{"formula": "TaZn2", "sg": "Fd-3m, cubic", "xc": "DFT-PBEsol", "λep": 0.249, "mean free path le of conduction electrons at 300 K [nm]": 8.428}
{"formula": "InAl2Sb3", "sg": "I-4m2", "xc": "PBE0@PBE", "calculated VBM–CBM gap [eV]": 2.06}
{"formula": "γ-copper monoiodide", "xc": "DFT-PBEsol", "orientationally averaged effective hole mass (harmonic average) [m_0]": 0.365, "G_VRH [GPa]": 16.66, "Young's modulus (Voigt–Reuss–Hill average) [GPa]": 45.03, "C11 [GPa]": 63.39, "C12 [GPa]": 44.08, "measured": "hole mass 1.4 m_e (from emission band temperature shift, exciton-electron collision emission), C11 45.1 GPa (sphalerite), C12 30.7 GPa (sphalerite)"}
{"formula": "rock-salt zinc monoselenide", "xc": "DFT (LDA)", "⟨vF⟩ [10⁵ m/s]": 5.366, "relative energy vs. the sphalerite-type polymorph [meV per atom]": 263.8}
{"formula": "NbZn2", "sg": "Fd-3m, cubic", "case": "on the lattice of ZrZn2", "xc": "DFT-PBEsol", "density of electronic states g(E) within roughly 0.2 eV on either side of the Fermi level [states/eV per atom]": 0.463, "polarization-averaged intraband plasma energy [eV]": 3.521, "direction-averaged ρλ [10⁻¹⁶ Ω m²]": 17.26}
{"formula": "TaW", "sg": "P4/nmm", "xc": "EAM (force field)", "V/N [Å³/atom]": 16.8}
{"formula": "rock-salt barium monotelluride", "sg": "Fm-3m, cubic", "case": "-1% biaxial strain in the (110) plane", "xc": "DFT-PBEsol", "V/N [Å³/atom]": 41.4, "measured": "unstrained BaTe (Fm-3m): volume 42.62 Å³/atom (diffraction)"}
{"formula": "NaAlGe", "sg": "P4/nmm, tetragonal", "xc": "PET-MAD-S 1.6 (machine-learned potential)", "V/N [Å³/atom]": 20.9, "measured": "volume 21.46 Å³/atom (diffraction)"}